Simulation summary

rhombohedral KScSe2 (potassium scandium selenide) (No. 166), (11-20) slab, 7.9 Å thick; r2SCAN; ionization energy: 4.83 eV
InCrS3 (indium chromium sulfide), two-dimensional crystal; MS0; ionization energy: 6.58 eV
scheelite-type MoBaO4 (No. 88), (001) slab, 9.5 Å thick; LDA; ionization energy: 6.89 eV
tetragonal CdSe (cadmium selenide) (No. 136), (001) slab, 8.6 Å thick; PBEsol; ionization energy: 5.80 eV [experiment: CdSe (P63mc): ionisation energy 6.62 eV (photoemission)]
hexagonal LaPdP (lanthanum palladium phosphide) (No. 194), (11-20) slab, 4.2 Å thick; r2SCAN+SOC; ionization energy: 3.67 eV
Na2Nb2Se3S (P3m1), (11-20) surface, 8.7 Å film; r2SCAN; ionization energy: 4.55 eV
orthorhombic SnAg2SSe2 (No. 36), (010) slab, 3.6 Å thick; r2SCAN+rVV10; ionization energy: 5.30 eV
monoclinic AlB2P2As (No. 5), (100) slab, 10.3 Å thick; r2SCAN; ionization energy: 5.04 eV